Within r²SCAN, the potassium chromium telluride K₃CrTe₃ in #193 (remark: the magnetic order is undecided) is found to have a largest atom-resolved magnetic moment of 3.34 μB, a magnetisation μ0M of 0.13 T and a lowest energy among non-FM spin configurations, referenced to FM of 1 meV per magnetic atom. the zinc gallium sulfide ZnGa₂S₄ in #111 was studied in r²SCAN, where its enthalpy of formation equals -0.88 eV atom⁻¹. the magnesium vanadium nitride MgVN₂ in #166 was studied in r²SCAN, where its compression modulus equals 230 GPa. Within r2SCAN+rVV10, MnFeO₄H in #6 is found to have a compression modulus of 186 GPa. the silver tungsten telluride Ag₂WTe₄ in #121 was studied in r2SCAN+rVV10, where its atomic volume equals 31.2 Å^3/atom. NiAs-type CoSb was studied in r²SCAN, where its enthalpy of formation equals -0.03 eV atom⁻¹. Experimentally, it has a formation enthalpy of -41.8 kJ/mol (γ). LiAlH4 in C2221 was studied in r²SCAN, where its net magnetic moment μ equals 0.00 Bohr magnetons per atom. LaGeRuO₆ in #162 (transition: Néel) was studied in r2SCAN linear response, where its Curie-Weiss temperature from linear response equals -787 K. Within r²SCAN, the barium copper zirconium oxide Ba₄Cu₃ZrO₉ in #223 is found to have a net magnetic moment μ of 0.00 Bohr magnetons per atom. Within r2SCAN+rVV10, K₃Hg₂Bi₃ intermetallic in #63 is found to have a theoretical density of 7.00 g cm⁻³, a cohesive energy (E_coh) of 1.88 eV atom⁻¹ and an electronic DOS g(EF) of 0.032 per eV per atom. the rhenium beryllium silicide Re₂BeSi₃ in #99 was studied in r²SCAN, where its theoretical density equals 10.48 g cm⁻³, its cohesive energy (E_coh) equals 5.91 eV atom⁻¹ and its electronic DOS g(EF) equals 0.031 per eV per atom. K2AgBi in Cmcm was studied in r2SCAN with spin-orbit coupling, where its VB-edge spin splitting Δv from r2SCAN equals 0.000 meV, its r2SCAN-calculated Rashba SOC parameter α of the VB edge equals 0.00 eV Å, its r2SCAN spin splitting at the conduction band minimum equals 0.000 meV, its r2SCAN Rashba coefficient αR at the CBM equals 0.00 eV Å and its valence-band-edge valley splitting calculated with r²SCAN equals 0.000 meV. the thulium nickel indium germanide Tm₄Ni₂InGe₄ in #12 was studied in GGA-PBE, where its atomic volume equals 19.4 Å^3/atom. When Tm4Ni2InGe4 (C2/m) is measured, the volume is 19.06 Å³/atom (293 K, diffraction). Within r²SCAN, the cesium cadmium technetium chloride Cs₂CdTcCl₆ in #225 is found to have a net magnetic moment μ of 0.50 Bohr magnetons per atom. Within r²SCAN, ZrCd₂Tl intermetallic in #123 is found to have a compression modulus of 86 GPa. Within r²SCAN, MoNBr in #12 is found to have a theoretical density of 6.01 g cm⁻³, an E_hull (compound itself excluded from the hull) of 202 meV/atom and a cohesive energy (E_coh) of 4.36 eV atom⁻¹. Within r2SCAN+rVV10, the mercury cadmium zinc telluride HgCdZn₂Te₄ in #82 is found to have a net magnetic moment μ of 0.00 Bohr magnetons per atom. Ba3O(CO4) in I4/mcm was studied in r²SCAN, where its atomic volume equals 15.4 Å^3/atom. Within r²SCAN, IrSbI in #14 is found to have a calculated VBM–CBM gap of 0.00 eV. MoCdTeO₆ in #113 was studied in r2SCAN+D4, where its enthalpy of formation equals -1.68 eV atom⁻¹. Ni(OH)2 in Pmn21 was studied in r²SCAN, where its theoretical density equals 4.17 g cm⁻³ and its cohesive energy (E_coh) equals 4.06 eV atom⁻¹. Experiment gives Ni(OH)2 (β, P-3m1) a density of 3850 kg/m³, or 3.85 g/cm³. Within rev-vdW-DF2, the potassium tin antimonide KSnSb in #186 is found to have a theoretical density of 4.24 g cm⁻³ and an E_hull (compound itself excluded from the hull) of -46 meV/atom. Within G0W0 from r2SCAN, tetragonal WCaO₄ is found to have a calculated difference between the direct and fundamental G0W0 band gaps without excitonic effects of 0.00 eV. the potassium tin chloride KSnCl₃ in #198 was studied in r2SCAN+rVV10, where its enthalpy of formation equals -1.62 eV atom⁻¹.